DFT results

Formula, Space group, Case, Functional, Remark, Result, observed
hollandite-type Mn₄NaO₈, -, element: Na, r2SCAN+U, -, mean binding energy of sodium in the compound 3.00 eV/atom; average open-circuit voltage (OCV) for full sodium removal 3.00 V; ΔV/V_0 on Na insertion (V_0 = volume of the Na-free host) 2.7 %; ΔE vs. competing phases (all Na extracted) 8 meV atom⁻¹; maximum strain on full Na extraction 2.6 %, -
U₅CN₃, R3m, -, r2SCAN, the crystal is unstable, energy released upon reaction with solid Fe 0.20 eV/atom, -
K2SO3, P-3m1, -, HSE06, -, calculated band gap 6.40 eV, -
Ni₂O₃, R-3c, -, r2SCAN+U, -, largest atom-resolved magnetic moment 1.17 Bohr magnetons; magnetization 0.51 T; magnitude of the spin polarisation P at the Fermi energy 100 %; magnetic energy difference ΔE = E_other − E_FM (lowest-energy other order) 47.8 meV per magnetic atom, -
VLi₃O₄, Cmcm, -, HSE06, -, calculated band gap 5.63 eV, "VLi3O4 (Pmn21): optical gap 3.87 eV (single crystal, UV-visible transmission edge)"
Co₁₉O₂₀, P-1, -, r2SCAN+U, -, mass per unit volume 6.27 g/cm³, -
BiSnEu, I4₁/amd, -, r2SCAN+rVV10, -, volume per atom 29.0 Å^3/atom, -
CoNiAs, F-43m, -, r2SCAN, -, volume per atom 13.1 Å^3/atom, -
Ac2Pt3Si5, Ibam, -, r2SCAN, -, net magnetic moment μ 0.00 μ_B/atom, -
defect chalcopyrite Ga₂ZnS₄, -, -, HSE06, -, calculated band gap 3.60 eV, -
Ba₃VO₆B, P2₁/c, -, r2SCAN+U, -, mass per unit volume 5.26 g/cm³; signed distance to the hull of all other phases (positive above) 30 meV atom⁻¹, -
USrNaTe₃, C2/m, -, PBE, -, net magnetic moment μ 0.50 μ_B/atom, -